DFT results

Crystal & Symmetry & Case & Functional & Theoretical band gap [eV] & measured \\
\hline
tetragonal HfMn2O9Sr3 & P4mm & - & PBEsol & 0.0 & - \\
InAlPSb & Pmm2 & - & HSE06 & 0.7 & - \\
monoclinic AlGaIn4N6 & Cm & - & PBEsol & 0.2 & - \\
orthorhombic As2GaPSb2 & Imm2 & - & PBE & 0.0 & - \\
trigonal HfSe4V & P-3m1 & under biaxial strain of -1% in the (0001) plane & PBE & 0.0 & - \\
monoclinic AlGa3O6 & Cm & [010] axis strained uniaxially by -3.6% & PBE+D3 & 2.5 & Al0.5Ga1.5O3 (alloy, monoclinic beta, C2/m): band gap = 5.15 eV (film, XPS energy loss onset) \\
D023 Al3Hf & - & - & optB86b-vdW & 0.0 & band gap = 0 eV (metallic, no gap) \\
WMoSe3Te & P3m1 & - & optB88-vdW & 0.6 & - \\
monoclinic As2BaIn2Sr & Pm & - & r2SCAN & 0.4 & - \\
orthorhombic InSn5 & F222 & under biaxial strain of -1% in the (001) plane & PBE & 0.0 & - \\
cubic Te2Zr & Pa-3 & - & r2SCAN+rVV10 & 0.0 & - \\
ZnTiCO & R3m & +1.5% biaxial strain in the (10-10) plane, other dimensions held & HSE06 & 0.9 & - \\
monoclinic O5Ta2 & C2/m & - & HSE06 & 4.6 & O5Ta2 (phase not stated): band gap = 3.9 eV \\
trigonal Se7TeV3W & P3m1 & - & vdW-DF2 & 0.0 & - \\
LiOH & P4/nmm & +1% biaxial strain in the (001) plane & PBE+D3(BJ) & 4.3 & - \\
kesterite-type Ag2GeS4Zn & - & - & PBEsol & 0.8 & Ag2GeS4Zn (phase not stated): band gap = 2.5 eV (powder) \\